| Crystal | Symmetry | System | Functional | Calculated band-gap energy [eV] | experimental value |
|---|---|---|---|---|---|
| PbHfO2S | Pmm2 | - | GGA-PBE | 1.45 | - |
| Ta3Nb4C7 | C2/m | on the lattice of Ta3Nb4N7 | MS2 | 0.00 | - |
| BaSeO4 | F-43m | 2.5 GPa | GGA-PBEsol | 3.39 | - |
| CaIrO3 | Cmcm | 12 GPa | GGA-PBEsol | 0.00 | CaIrO3 (post-perovskite, Cmcm) at ambient pressure: band gap = 0.34 eV (resistivity) |